{"compound": "ZrGeO4", "space_group": "P-4m2", "method": "GGA-PBEsol", "energy of formation [eV/atom]": -2.42}
{"compound": "tantalum vanadium oxide (TaVO5)", "space_group": "No. 11", "system": "at 20 GPa", "lab value": "TaVO5 (Pnma) at ambient pressure: volume 16.19 Å³/atom (diffraction)", "method": "r2SCAN meta-GGA", "volume [Å³/atom]": 11.8}
{"compound": "indium sulfide (InS)", "space_group": "No. 140", "lab value": "InS (Pnnm): volume 23.29 Å³/atom (diffraction)", "method": "r2SCAN+SOC", "volume [Å³/atom]": 25.6}
{"compound": "niobium molybdenum nitride (NbMo5N6)", "space_group": "No. 12", "system": "+3% [001] uniaxial strain", "method": "PET-OMat-S (machine-learned potential)", "volume [Å³/atom]": 10.4}
{"compound": "TiSi2O6", "space_group": "No. 21", "system": "-1.6% [010] uniaxial strain", "method": "GGA-PBE", "remark": "without LO-TO splitting", "top optical phonon [cm-1]": 1131}
{"compound": "α-ZnAl2S4", "method": "PET-OMat-S (machine-learned potential)", "energy of formation [eV/atom]": -1.02}
{"compound": "scandium gallium aluminum nitride (ScGaAl2N4)", "space_group": "No. 6", "system": "+4.5% equibiaxial strain in (010), other strain components zero", "method": "r2SCAN meta-GGA", "remark": "doubtful", "hole mass (harmonic mean over directions) [m_e]": 1.351}
{"compound": "intermetallic Na4CdTl3", "space_group": "No. 115", "system": "-2% isotropic strain within the (100) plane", "method": "revPBE", "volume [Å³/atom]": 27.8}
{"compound": "Pb4SSe3", "space_group": "No. 25", "method": "rev-vdW-DF2", "remark": "doubtful: the gap is so narrow that the bands may be inverted", "hole mass (harmonic mean over directions) [m_e]": 0.118}
{"compound": "gallium aluminum oxide (GaAlO3)", "space_group": "No. 155", "system": "-3.6% isotropic strain within the (11-20) plane", "method": "GGA-PBEsol", "volume [Å³/atom]": 8.7}
{"compound": "ruthenium nickel silicide (RuNi3Si8)", "space_group": "No. 65", "method": "r2SCAN meta-GGA", "density of states within about 0.4 eV of the Fermi level [states/eV per atom]": 0.223}
{"compound": "Ti3Mo5", "space_group": "C2/m", "method": "EAM (force field)", "remark": "without LO-TO splitting", "top optical phonon [cm-1]": 309}